Computed values

NaLaMgH6 in P3m1 by r2SCAN meta-GGA => V/N 10.8 Å³/atom
orthorhombic Sr2AgAu in Amm2, wavelength: 633, thickness: 10 by r2SCAN meta-GGA => C* (CIE L*C*h) 6, integrated solar absorptance A_sol of an optically flat surface 38 %, visible light transmittance of a film 10 nm thick 46 %, hyperbolic bandwidth 0.00 eV, polarization-dependent reflectance difference (633 nm) 5 points
KMo2O6 in Fm-3m by r2SCAN meta-GGA => E_form -2.15 eV per atom
monoclinic Ag11Sb5Si6Te22 in C2 by HSE06 hybrid DFT => theoretical VBM–CBM gap 0.54 eV
LiScZnP2 in P3m1 by r2SCAN meta-GGA => magnetic moment 0.00 μ_B/atom
KBaInBr4 in Cc by r2SCAN+rVV10 => E_form -1.85 eV per atom
K2SrTa2O7 in I4/mmm by HSE06 hybrid DFT => V/N 14.4 Å³/atom; vs experiment: volume 14.42 Å³/atom (diffraction)
orthorhombic Na5Bi4 in Immm by r2SCAN+rVV10 => width of the transparency window above the lowest plasmon 0.00 eV, hyperbolic bandwidth 2.19 eV, C* (CIE L*C*h) 2, CIE 1976 lightness (L*) 85, a* -1, b* value -1